{"formula": "Zn4Se3Te", "sg": "Amm2", "case": "neutral Te-on-Se antisite (site 1 of 2), 32-atom cell", "xc": "HSE", "calculated widest gap near the Fermi level [eV]": 1.829, "calculated gap between filled and empty levels [eV]": 1.829}
{"formula": "Al3NP2", "sg": "Imm2, No. 44", "case": "N-site O, substituted fraction x = 1/9", "xc": "OFR2", "remark": "doubtful: it includes the strain energy of another functional's geometry", "substitution energy [eV]": -1.55}
{"formula": "ordered Hg0.5Zn0.5S0.75Te0.25", "sg": "Pm, No. 6", "case": "Te-site Sb (next to 3 Hg and 1 Zn), substituted fraction x = 1/4", "xc": "PBEsol+D3(BJ)", "calculated gap between filled and empty levels [eV]": 0.000}
{"formula": "cesium platinum fluoride CsPtF6", "sg": "R-3m, No. 166", "case": "(11-20) face, film 12.0 angstroms in thickness", "xc": "HSEsol+SOC", "work function [eV]": 8.46}
{"formula": "Ba3BiO", "sg": "R-3m", "case": "Si substituting for Bi, 1 in 7", "xc": "GGA-PBEsol", "substitution energy [eV]": 1.50}
{"formula": "MgHfO3", "sg": "R-3", "case": "neutral Hf interstitial, 40-atom cell", "xc": "PBEsol+SOC", "net spin moment of the cell [μB]": 1.98, "largest spin moment on one atom [μB]": 0.688, "largest orbital moment on one atom, in size [μB]": 0.095}
{"formula": "wurtzite MgTe", "sg": "P63mc", "xc": "HSE", "calculated widest gap near the Fermi level [eV]": 3.304, "calculated gap between filled and empty levels [eV]": 3.304, "experiment": "band gap 3.49 eV (β, wurtzite, direct)"}
{"formula": "V-Pd compound V3Pd4", "sg": "Cmmm, No. 65", "case": "Pd-site Pt (15-fold site), substituted fraction x = 1/16", "xc": "r²SCAN", "lattice constant a [Å]": 4.806, "lattice constant b [Å]": 8.324, "lattice constant c [Å]": 4.926, "mean distance from the doped site to its 15 nearest neighbours [Å]": 2.893, "change in volume per atom [%]": 0.002}
{"formula": "chalcopyrite silver indium telluride", "case": "Ag-site Cd, substituted fraction x = 1/8", "xc": "r²SCAN", "substitution energy [eV]": 0.25}
{"formula": "TiWB2", "sg": "Amm2", "case": "(110) surface, 5.5 Å film", "xc": "GGA-PBEsol", "surface energy [J/m²]": 3.60}
{"formula": "copper iridium sulfide CuIrS2", "case": "slab cut parallel to the (11-20) plane, approximately 14 Å thick, indexed in the ordered unit cell, with Ru on the outermost Ir sites", "xc": "HSE", "calculated band gap [eV]": 0.00}
{"formula": "MgTa3B8", "sg": "P6/mmm", "case": "neutral B vacancy (site 2 of 2), 48-atom cell, from the pure elements", "xc": "OFR2", "remark": "doubtful: it includes the strain energy of another functional's geometry", "defect formation energy [eV]": -0.05}
{"formula": "K4IBrCl2F4", "sg": "Amm2", "xc": "HSE", "energy of formation [eV per atom]": -1.90}
{"formula": "La-Y-Ga compound La4YGa5", "sg": "P4/mmm, No. 123", "xc": "GGA-PBEsol", "density of states within about 0.2 eV of the Fermi level [states/eV per atom]": 0.584, "shear modulus (Hill average) [GPa]": 30.87, "Young's modulus (Hill average) [GPa]": 79.30, "elastic constant C11 [GPa]": 84.95, "elastic constant C12 [GPa]": 47.53, "elastic constant C13 [GPa]": 51.06}
{"formula": "Ti6TaSiC4", "sg": "P-6m2, No. 187", "case": "neutral vacant C site (site 1 of 2), 48-atom supercell, referenced to the pure elements", "xc": "HSE", "remark": "doubtful: it includes the strain energy of another functional's geometry", "defect formation energy [eV]": 2.55}
{"formula": "Ti2InN MAX phase", "case": "In-site Hf, 12.5% Hf-doped", "xc": "rMS-RPBEl", "density of states within about 0.4 eV of the Fermi level [states/eV per atom]": 0.567}
{"formula": "TiMoSiC3", "sg": "P3m1, No. 156", "case": "C-site Ge (site 1 of 6), substituted fraction x = 1/18", "xc": "PBEsol+DMFT", "largest lasting moment of a d shell in the paramagnet [μB]": 0.060, "largest instantaneous moment of a d shell [μB]": 1.743}
{"formula": "β-gallium oxide", "case": "Ga-site Ca (4-fold site), substituted fraction x = 1/12", "xc": "r²SCAN", "lattice constant a [Å]": 12.37, "lattice constant b [Å]": 3.080, "lattice constant c [Å]": 5.935, "mean distance from the doped site to its 4 nearest neighbours [Å]": 2.137, "change in volume per atom [%]": 4.213}
{"formula": "CeSiO4", "sg": "I41/amd", "case": "(110) surface, 4.9 Å film", "xc": "HSE", "calculated smallest direct gap [eV]": 3.378}
{"formula": "UPS", "sg": "P4/nmm", "case": "(100) surface, 14.8 Å film", "xc": "HSE", "calculated band gap [eV]": 0.00, "experiment": "bulk UPS (P4/nmm): band gap 0 eV (a metal, no gap)"}
{"formula": "ordered Rb0.5Na0.5Mg0.5Cd0.5Bi", "sg": "Pmm2, No. 25", "xc": "r²SCAN", "bulk modulus [GPa]": 18}
{"formula": "ordered CuIn0.5Ga1.5Te4", "sg": "F222, No. 22", "xc": "MACE-MPA-0 (machine-learned potential)", "shear modulus (Hill average) [GPa]": 11.95, "Young's modulus (Hill average) [GPa]": 31.15, "highest zone-centre vibration of the computed cell [cm⁻¹]": 188.1, "energy of mixing from CuGa2Te4 and CuIn2Te4 in the P-42m structure [meV/atom]": 3.552, "Poisson's ratio (Hill average)": 0.304, "longitudinal speed of sound in a polycrystal [km/s]": 2.755}
{"formula": "Hf-Mn-Fe compound Hf4MnFe3", "sg": "P4/mmm, No. 123", "xc": "GGA-PBEsol", "density of states within about 0.2 eV of the Fermi level [states/eV per atom]": 0.554, "spin polarisation near the Fermi level [%]": -24.88, "shear modulus (Hill average) [GPa]": 85.97, "Young's modulus (Hill average) [GPa]": 223.2, "elastic constant C11 [GPa]": 347.5, "elastic constant C12 [GPa]": 107.6}
{"formula": "Hf-Fe compound Hf4Fe", "sg": "I4/m, No. 87", "case": "(100) face, film 7.7 angstroms in thickness", "xc": "HISS", "density of states within about 0.2 eV of the Fermi level [states/eV per atom]": 0.521, "spin polarisation near the Fermi level [%]": 36.03, "largest spin moment on one atom [μB]": 2.177}
{"formula": "LT-TiPtGe", "case": "Pt-site Mg, substituted fraction x = 1/8", "xc": "TASK", "net spin moment of the cell [μB]": 2, "largest spin moment on one atom [μB]": 0.499}
{"formula": "Sc-Rh-Pd-Ga compound Sc3Rh2PdGa3", "sg": "P-62m, No. 189", "case": "(10-10) face, film 6.2 angstroms in thickness", "xc": "GGA-PBEsol", "remark": "doubtful", "density of states within about 0.2 eV of the Fermi level [states/eV per atom]": 0.740}
{"formula": "barium nickel oxide BaNi4O8", "sg": "R-3m, No. 166", "case": "Ni-site Bi (site 1 of 2), 25% Bi-doped", "xc": "GGA-PBEsol", "density of states within about 0.4 eV of the Fermi level [states/eV per atom]": 0.220, "spin polarisation near the Fermi level [%]": 33.63, "net spin moment of the cell [μB]": 3, "largest spin moment on one atom [μB]": 0.706}
{"formula": "1T-niobium disulfide", "case": "Nb-site Mg, 25% Mg-doped", "xc": "rVV10", "density of states within about 0.4 eV of the Fermi level [states/eV per atom]": 0.319}
{"formula": "Rh-Pd-In compound RhPd2In6", "sg": "P-3m1, No. 164", "xc": "OFR2", "density of states within about 0.2 eV of the Fermi level [states/eV per atom]": 0.438}
{"formula": "La2Rh4NiAs3", "sg": "C222", "case": "Pb substituting for As (4-fold site), 1 in 9", "xc": "AM05", "remark": "doubtful: it includes the strain energy of another functional's geometry", "substitution energy [eV]": 2.18}
{"formula": "ordered HfSn0.5Si0.5O4", "sg": "Imm2, No. 44", "xc": "GGA-PBEsol", "energy of formation [eV per atom]": -2.85}
{"formula": "YInGaN3", "case": "(100) film, about 11 Å thick (on the ordered crystal's own axes), with Sb for the outermost N", "xc": "DFT-LDA", "calculated smallest direct gap [eV]": 0.677}